Crystal & Space group & Case & Theory & Remark & Result & measured \\
\hline
AgSTeTl & I2$_{1}$2$_{1}$2$_{1}$, No. 24 & - & r2SCAN meta-GGA & - & volume 30.0 Å³/atom & - \\
Bi$_{2}$Ni & C2/m, No. 12 & at 1 GPa & PET-OMAD-S (machine-learned potential) & without LO-TO splitting & highest zone-center phonon 209 cm-1 & - \\
CoMnZn$_{4}$ & P4/mmm, No. 123 & - & DFT (PBEsol) & - & bulk modulus 126 GPa & - \\
Ba$_{2}$O$_{6}$SnZr & P4/mmm, No. 123 & - & MACE-MPA-0 (machine-learned potential) & - & bulk modulus 141 GPa & - \\
HfTe & I41md & +2.25% shear strain between [110] and [001] & HSE12s & - & energy relative to the unstrained cell 1.676 meV/atom; shear stress 1.171 GPa & - \\
K2AgSbO4 & I-4 & -2% biaxial strain in the (001) plane & r2SCAN meta-GGA & - & strain normal to the (001) plane 3.704 % & - \\
Rh$_{2}$Sb & Fm$\bar{3}$m, No. 225 & - & BEEF-vdW & - & formation energy -0.32 eV/atom & - \\
Ta4AsP7 & P1 & - & HSE06 hybrid DFT & - & volume 16.0 Å³/atom & - \\
Ir$_{3}$Ti$_{4}$V & I4/mmm, No. 139 & - & HISS & - & calculated band gap 0.00 eV & - \\
Ag$_{2}$BiCl$_{6}$Tl & R3, No. 146 & - & DFT (PBEsol) & without LO-TO splitting & highest zone-center phonon 250 cm-1 & - \\
Pt4GaSi & P4/mmm & - & MS-PBEl & - & volume 15.6 Å³/atom & - \\
Cd$_{2}$InKSe$_{4}$ & I$\bar{4}$2m, No. 121 & +2% biaxial strain in the (001) plane & MS0 & doubtful: it relaxed to a cell whose proportions differ from the given one's by over 8% & calculated smallest direct gap 1.034 eV & - \\
Co$_{2}$CuTa & Immm, No. 71 & - & HSE06 hybrid DFT & - & calculated band gap 0.00 eV & - \\
Ge$_{2}$NiPtTi$_{2}$ & P$\bar{4}$m2, No. 115 & - & r2SCAN meta-GGA & without LO-TO splitting & highest zone-center phonon 298 cm-1 & - \\
AsGa$_{2}$In$_{2}$Sb$_{3}$ & C2, No. 5 & - & HSE06 hybrid DFT & - & calculated band gap 0.42 eV & - \\
CdGeLi$_{2}$Se$_{2}$Te$_{2}$ & Fmm2, No. 42 & +1% biaxial strain in the (010) plane & r2SCAN meta-GGA & without LO-TO splitting & highest zone-center phonon 350 cm-1 & - \\
La3Tl3Se2STe3 & Cm & - & DFT-LDA & - & formation energy -1.25 eV/atom & - \\
AuTaZr & P4/nmm, No. 129 & - & EAM (force field) & doubtful: it relaxed to a cell whose proportions differ from the given one's by over 8% & volume 19.9 Å³/atom & - \\
W4V2CN5 & P3m1 & - & mBEEF & doubtful: it includes the strain energy of another functional's geometry & formation energy -0.29 eV/atom & - \\
CuNiZn$_{2}$ & P4/mmm, No. 123 & - & HSE06 hybrid DFT & - & lowest optical phonon at the zone centre (negative if imaginary) 135.1 cm⁻¹ & - \\
CuNiPt$_{2}$Zr$_{8}$ & I4/mmm, No. 139 & - & DFT (PBEsol) & - & formation energy -0.45 eV/atom & - \\
As$_{3}$Ga$_{6}$P$_{2}$Sb & P$\bar{4}$m2, No. 115 & +3% biaxial strain in the (001) plane & DFT (PBEsol) & - & calculated band gap 0.26 eV & - \\
Ag$_{2}$BaHfSe$_{4}$ & I222, No. 23 & - & PET-OMat-S+D3(BJ) (machine-learned potential) & - & volume 27.4 Å³/atom & - \\
ZnNiH3 & Pm-3m & - & DFT (PBEsol) & without LO-TO splitting & highest zone-center phonon 1354 cm-1 & - \\
CuGeLu & P6$_{3}$mc, No. 186 & - & PET-OMAD-S (machine-learned potential) & - & formation energy -0.67 eV/atom & - \\
LiScSn2O6 & R3 & - & RPA@r2SCAN & - & formation energy -2.42 eV/atom & - \\
CKN & Pnma, No. 62 & - & G0W0+BSE & - & binding energy of the lowest direct exciton 4.213 eV; energy of the lowest bright exciton 5.357 eV; refractive index at 589 nm with excitons 1.304 & CKN (Fm-3m): refractive index = 1.41 (single crystal, at 589 nm, 298 K) \\
F$_{5}$P & P6$_{3}$/mmc, No. 194 & at 1 GPa & r2SCAN+D3(BJ) & - & volume 12.1 Å³/atom & - \\
Hf4SnPbAs6 & I-42m & +1.6% biaxial strain in the (100) plane, other dimensions held & SevenNet-l3i5 (machine-learned potential) & - & lowest optical phonon at the zone centre (negative if imaginary) 26.64 cm⁻¹ & - \\
cubic AlSb & - & -3.6% biaxial strain in the (001) plane & PET-MAD-S 1.6 (machine-learned potential) & - & volume 28.4 Å³/atom & unstrained AlSb (F-43m): volume = 28.86 Å³/atom (diffraction) \\
CoGa$_{5}$La & P4/mmm, No. 123 & - & DFT (PBEsol) & - & volume 18.0 Å³/atom & - \\
C$_{3}$GeHf$_{3}$Sn & Pmm2, No. 25 & - & HSE06 hybrid DFT & doubtful: it includes the strain energy of another functional's geometry & formation energy -0.04 eV/atom & - \\